First-principles data

Q: What does GGA-PBEsol give for SnSSe (I212121, #24)?
A: The compression modulus is 13 GPa.

As measured, BaSi2 (Pnma) has a bulk modulus of 27.94 GPa (powder, high-pressure X-ray diffraction).
Task: estimate the GGA-PBEsol result for BaSi2 (P4332, #212).
Answer: compression modulus 58 GPa

Task: estimate the GGA-PBEsol result for ZnMg3CsPAs2 (Pmm2, #25) (remark: doubtful: the cell is unstable against strain in DFT).
Answer: compression modulus 32 GPa

Task: estimate the GGA-PBEsol result for ZrSn3S6Se2 (R-3m).
Answer: compression modulus 38 GPa

Q: What does GGA-PBEsol give for InCuCd2S4 (I-42m, #121)?
A: The compression modulus is 68 GPa.

Q: What does GGA-PBEsol give for Cu3Hf2Sc (P4/mmm, #123)?
A: The compression modulus is 121 GPa.

Q: What does GGA-PBEsol give for Ru4V3Zr (P4/mmm, #123)?
A: The compression modulus is 236 GPa.

Q: What does GGA-PBEsol give for HfZrCu (I4mm)?
A: The compression modulus is 125 GPa.

Q: What does PET-OMat-S (machine-learned potential) give for BaB2GeO6 (R-3, #148)?
A: The compression modulus is 110 GPa.

Task: estimate the GGA-PBEsol result for Al3AgFeMn (I4/mmm, #139).
Answer: compression modulus 140 GPa

Q: What does PET-OMAD-S (machine-learned potential) give for Cs2PdSe2 (Immm)?
A: The compression modulus is 27 GPa.

Task: estimate the GGA-PBEsol result for SnZnLi2SeTe3 (Cm, #8).
Answer: compression modulus 31 GPa

Q: What does rev-vdW-DF2 give for NbTi2Mo (Fm-3m)?
A: The compression modulus is 161 GPa.

Task: estimate the GGA-PBEsol result for AlNiSc (P-62m, #189).
Answer: compression modulus 116 GPa

Q: What does GGA-PBEsol give for Ta2CoP (Amm2)?
A: The compression modulus is 252 GPa.

Task: estimate the SevenNet-0 (machine-learned potential) result for AgLi3Cl4 (I-42m, #121).
Answer: compression modulus 24 GPa

Q: What does PET-OMat-S (machine-learned potential) give for Au2Pt4Cd5Mg (I4/mmm, #139)?
A: The compression modulus is 118 GPa.

Q: What does rev-vdW-DF2 give for Rb2KIrBr6 (Fm-3m)?
A: The compression modulus is 19 GPa.

Q: What does GGA-PBEsol give for RbNaSc2S4 (P-6m2)?
A: The compression modulus is 54 GPa.

Task: estimate the PET-OMat-S (machine-learned potential) result for InRu3Ti4 (P4/mmm, #123).
Answer: compression modulus 165 GPa

Q: What does PET-OMat-S+D3(BJ) (machine-learned potential) give for Ca2SrS3 (P-3m1, #164)?
A: The compression modulus is 58 GPa.

Task: estimate the PET-OMat-S (machine-learned potential) result for RhKSe2 (P-3m1, #164).
Answer: compression modulus 52 GPa

Task: estimate the MACE-MPA-0 (machine-learned potential) result for Pd2V (Cmcm, #63).
Answer: compression modulus 157 GPa

Q: What does HSE give for MgY2Au (P4/mmm)?
A: The compression modulus is 60 GPa.

Task: estimate the r²SCAN result for Ba2PbGeO6 (P21).
Answer: compression modulus 56 GPa

Q: What does GGA-PBEsol give for Cu3Ir (I4/mmm, #139)?
A: The compression modulus is 216 GPa.

Q: What does MACE-MPA-0 (machine-learned potential) give for BiCo4In4Sb3 (P-43m, #215)?
A: The compression modulus is 72 GPa.

Task: estimate the MACE-MPA-0 (machine-learned potential) result for AuFe4Ti (F-43m, #216).
Answer: compression modulus 149 GPa

Q: What does EAM (force field) give for AgPt4Pd4 (I4/mmm, #139)?
A: The compression modulus is 232 GPa.

Q: What does rVV10 give for Sn2S2SeTe (P3m1, #156)?
A: The compression modulus is 32 GPa.

Task: estimate the PET-OMAD-S+D3(BJ) (machine-learned potential) result for SnInCuS4 (I-4, #82).
Answer: compression modulus 38 GPa

Task: estimate the GGA-PBEsol result for Ti2SiGeO8 (I-4m2, #119).
Answer: compression modulus 228 GPa